When chalcopyrite CaGeN₂ is calculated with DD-RSH-CAM, the calculated Eg (DD-RSH-CAM) is 4.57 eV.
We ran DD-RSH-CAM on Sr2SF2 (space group P-3m1) and found that its calculated Eg (DD-RSH-CAM) is 6.20 eV.
As measured, Ga2AlN3 (alloy, P63mc) has a band gap of 4.09 eV (film, photoluminescence peak). When Ga2AlN3 (space group Imm2) is calculated with DD-RSH-CAM, the calculated Eg (DD-RSH-CAM) is 4.33 eV.
Measurements on SnP2S6 (R3) find a band gap of 2.3 eV (layered rhombohedral R3, single crystal, UV-Vis-NIR transmission). When SnP₂S₆ (space group R3) is calculated with DD-RSH-CAM, the calculated Eg (DD-RSH-CAM) is 2.68 eV.
We ran DD-RSH-CAM on LuBiO₄ (space group P4/nbm) and found that its calculated Eg (DD-RSH-CAM) is 3.24 eV.
We ran DD-RSH-CAM on Mg₁₁(CN₂)₉(OH)₂Cl₂ (space group P3̄m1) and found that its calculated Eg (DD-RSH-CAM) is 4.28 eV.
We ran DD-RSH-CAM on CsBe₂Al₂SbTe₄ (space group P4̄2₁m) and found that its calculated Eg (DD-RSH-CAM) is 2.25 eV.
We ran DD-RSH-CAM on BiScO₄ (space group P2/c) and found that its calculated Eg (DD-RSH-CAM) is 3.84 eV.